Computed values

According to PET-OMat-S+D3(BJ) (machine-learned potential), TiPdPb in F-43m, No. 216 has a longitudinal speed of sound in a polycrystal of 4.327 km/s, a transverse speed of sound in a polycrystal of 2.101 km/s and an elastic Debye temperature of 258.2 K. According to MACE-MPA-0 (machine-learned potential), hexagonal Mg2Ni has a volume of 17.3 Å³/atom. Experimentally, Mg2Ni (P6222) has a volume of 17.25 Å³/atom (diffraction).